We ran r²SCAN on zinc silicate-II and found that its calculated widest gap near the Fermi level is 3.406 eV and its calculated gap between filled and empty levels is 3.406 eV. Experiment gives Zn2SiO4 (willemite, R-3) a band gap of 5.4 eV. When the (001) surface of MgC2 [I4/mmm] (14.1 Å film) is calculated with GGA-PBEsol, the electron affinity is 4.5 eV. When the Vac_{Sc}^0 defect in tetragonal ordered Sc0.5In0.5N [P4/nmm] (32-atom simulation cell) is calculated with GGA-PBEsol, the calculated widest gap near the Fermi level is 0.936 eV and the calculated gap between filled and empty levels is 0.000 eV. We ran revPBE on trigonal LuF3 (lutetium fluoride) [P-3m1] and found that its calculated smallest direct gap is 7.423 eV. We ran r²SCAN on a film with its surfaces parallel to the (110) planes of KCl (potassium chloride) (thickness ≈ 8 Å, Na substituted for the outermost K) (remark: doubtful: the cell isn't fully relaxed) and found that its electron affinity is 2.1 eV. We ran GGA-PBE on a neutral Si vacancy (site 3 of 3) in Sn2Ge3Si3 [P1] (32-atom cell) and found that its calculated gap between filled and empty levels is 0.000 eV. When monoclinic PdNi(100) surface [C2/m] (8.5 Å thick) is calculated with GGA-PBEsol, the work function is 5.2 eV. When orthorhombic Ta2NbC3(001) surface [Immm] (4.8 Å thick) is calculated with DFT-LDA (remark: doubtful: it includes the strain energy of another functional's geometry), the surface energy is 4.0 J/m2. When a 2D sheet of HfZrSeSO4 is calculated with HSEsol, the calculated band gap is 1.8 eV. When the (11-20) surface of Ca2SeTe [R-3m] (6.5 Å film) is calculated with GGA-PBE, the ionization potential is 4.0 eV. When Zr substituting for W (next to 6 Ge and 4 Si) in WSiGe [Pmmn] (1 in 8) is calculated with GGA-PBE, the substitution energy is -0.9 eV. We ran GGA-PBEsol on tetragonal MgMnN2(110) surface [I-42d] (8.0 Å thick) (remark: doubtful) and found that its surface energy is 1.5 J/m2. When a neutral O vacancy (site 5 of 8) in HfZrTi2O8 [Pmm2] (24-atom cell) is calculated with HSE (remark: doubtful), the net spin moment of the cell is 0.500 μB and the largest spin moment on one atom is 0.078 μB. We ran PET-MAD-S 1.6 (machine-learned potential) on monoclinic ordered Ga0.25Al0.75P0.75As0.25 [Cm] and found that its volume is 21 Å³/atom. We ran rev-vdW-DF2 on a 2D sheet of α-tin selenide [Pnma] (N = 3 layers) and found that its ionization potential is 4.6 eV. In experiments on SnSe (orthorhombic (GeS-type, Pnma)), the ionisation energy is 4.92 eV ((100) face, XPS secondary cut-off). We ran GGA-PBEsol on the Ta_{Ti} defect in tetragonal Ti2CuZnSi4 [P-4m2] (dopant: Ta, 25%) and found that its density of states within about 0.4 eV of the Fermi level is 0.233 states/eV per atom. We ran HSE on monoclinic Ga3Al3Sb3BiAs2 [Cm] and found that its calculated band gap is 0.9 eV. We ran PET-MAD-S 1.6 (machine-learned potential) on rhombohedral ordered In0.5Al0.5P0.5As0.5(11-20) surface [R3m] (4.1 Å thick) and found that its surface energy is 0.6 J/m2. When trigonal C2Si(11-20) surface [P3m1] (4.4 Å thick) is calculated with r²SCAN, the electron affinity is 4.9 eV. We ran GGA-PBE on a (11-20)-oriented surface of rhombohedral ZnSiN2 (zinc silicon nitride) [R3m] (4.6 Å thick) and found that its ionization potential is 5.5 eV. We ran r²SCAN on orthorhombic ordered Sn0.125Ge0.875 [Amm2] and found that its lattice constant a is 4.094 Å, its lattice constant b is 8.200 Å and its lattice constant c is 11.61 Å. We ran MACE-MPA-0+D3(BJ) (machine-learned potential) on a 2D sheet of 3R-molybdenum diselenide [R3m] (layer number N = 1) and found that its cleavage energy is 0.5 J/m2. We ran GGA-PBEsol on orthorhombic LiAl5O8 [Pmna] and found that its bulk modulus is 204 GPa. We ran r²SCAN on trigonal La3YO6 [P3m1] and found that its calculated widest gap near the Fermi level is 4.340 eV and its calculated gap between filled and empty levels is 4.340 eV. When the Pb_{Ga} defect in trigonal ordered In0.75Ga0.25Se0.5S0.5 [P3m1] (-3% biaxial strain in the (0001) plane, 1/4 doping) is calculated with PET-OMat-S+D3(BJ) (machine-learned potential), the substitution energy is 1.1 eV. We ran GGA-PBE on the (0001) surface of Te [P3121] (8.0 Å film) (remark: doubtful: it includes the strain energy of another functional's geometry) and found that its surface energy is 0.5 J/m2. When trigonal AgAl [P-3m1] is calculated with r²SCAN (remark: doubtful), the density of states within about 0.2 eV of the Fermi level is 0.288 states/eV per atom and the mean Fermi velocity is 7.132 10⁵ m/s. When monoclinic YGaAl2N4(010) surface [C2/m] (4.6 Å thick) is calculated with r²SCAN, the work function is 4.3 eV. When rhombohedral PtFe [R-3m] is calculated with GGA-PBE, the magnetic moment is 1.6 μB/atom. As measured, PtFe (P4/mmm) has a saturation moment per atom of 1.7 μB (magnetization). We ran DFT-LDA on bcc iron(001) surface [Im-3m] (18.4 Å thick) and found that its density of states within about 0.2 eV of the Fermi level is 1.234 states/eV per atom, its spin polarisation near the Fermi level is 8.20 % and its largest spin moment on one atom is 2.828 μB. When a sheet of ScTeCl (under +1% of biaxial strain in its plane) is calculated with GGA-PBE (remark: doubtful), the ionization potential is 4.8 eV. When rhombohedral ScAlO3 (scandium aluminate) [R3c] is calculated with DFT-LDA (remark: doubtful), the electron effective mass is 2.72 m_e.